First-principles data

compound; space group; functional; remark; result; observed
Ba3MgNb2O9; P-3m1; BLYP; -; formation energy -3.1 eV per atom; -
NaFeO2; Pna21; PBE0; -; atomic volume 14 A^3/atom; volume 13.60 Å³/atom (diffraction)
anti-CdI2-type Ta2C; -; r²SCAN; -; cohesive energy per atom 8.54 eV per atom; Ta2C (hexagonal): cohesive energy 8.58 eV per atom (atomization energy from thermochemical data at 298 K)
Li2O; Fm-3m; HSE06+D3; -; atomic volume 7 A^3/atom; volume 8.26 Å³/atom (diffraction)
KH3Se2O6; Pbcn; r²SCAN; -; "unit cell dimension a 16.126 angstrom; lattice parameter b 6.230 angstrom; unit-cell edge length c 6.333 angstrom"; -
rock-salt YbS; Fm-3m; HSE; -; optical permittivity ε_opt 6.25; -
L12 Ni3Al; -; r2SCAN+D4; -; magnetization M 0.2 Bohr magnetons per atom; saturation moment per atom 0.0563 μB (magnetization measurement)
Co2Al5; P63/mmc; r²SCAN; -; magnetization M 0.0 Bohr magnetons per atom; -
Co2MnGe; Fm-3m; r2SCAN0; -; "spin magnetic moment μS on the cobalt atom 1.83 μ_B; spin magnetic moment μS on the manganese atom 4.01 μ_B"; ordered moment 0.93 μB (for Co, XMCD), ordered moment 3.61 μB (for Mn, spin moment, neutron scattering)
trirutile-type NiTa2O6; -; HSE06+D3; D3 may have made this false; optical permittivity ε_opt 4.78; -
zircon-type BiVO4; -; rev-vdW-DF2; -; "C33 268 GPa; C44 35.2 GPa; C66 8.7 GPa"; -
Na2Ti3O7; P21/m; rVV10; without LO-TO splitting; highest phonon wavenumber at q = 0 (without LO–TO splitting) 871 1/cm; -